DFT results

Formula; Symmetry; Case; Functional; Remark; Highest Γ-point phonon frequency [cm^-1]; observed
α-CO; -; at 1.5 GPa; vdW-DF3-opt2; without LO-TO splitting; 2119; CO (P213) at ambient pressure: highest zone-centre phonon = 2139 cm⁻¹ (Raman scattering)
ZnCaO2; #152; -; vdW-DF-cx; without LO-TO splitting; 610; -
CaLi4N2; #141; -; PBEsol; without LO-TO splitting; 792; -
ZnGeO3; #38; -; PBEsol; without LO-TO splitting; 821; -
Y4AsP2Te; #65; in the unit cell of Sc4AsP2Te; HSE06; without LO-TO splitting; 339; -
Bi2O2S; #164; -; r2SCAN; without LO-TO splitting; 388; -
ordered Ba0.5Ca0.5Se; #194; in the unit cell of BaCaS2; HISS; without LO-TO splitting; 280; -
SrBaH3Br; #12; -; PBEsol; without LO-TO splitting; 993; -
Ag4NiAu; P4/mmm; -; MACE-MPA-0 (machine-learned potential); without LO-TO splitting; 176; -
In2CdS4; #87; -; PET-OMAD-S (machine-learned potential); without LO-TO splitting; 340; In2CdS4 (spinel, Fd-3m): highest zone-centre phonon = 366 cm⁻¹ (300 K, A1g, Raman)
FeSi; Pm-3m; +2% biaxial strain in the (110) plane, other dimensions held; PBEsol; without LO-TO splitting; 316; unstrained FeSi (cubic B20, P213): highest zone-centre phonon = 436 cm⁻¹ (Raman scattering)
Ni2Ta; #71; -; r2SCAN; without LO-TO splitting; 257; -